How well do first-principles methods describe perovskite LuCrO3?

Néel temperature
- experiment: 112 K (Cr sublattice)
- experiment: 112.4 K
- experiment: 112.6 K (by AC magnetic susceptibility, on a polycrystal)
- experiment: 113 K (Cr sublattice ordering)
- calculated, r2SCAN+U: 49 K

Static dielectric constant
- experiment: 20 (polycrystal, impedance spectroscopy)
- calculated, r2SCAN+U and HSE06: 15.6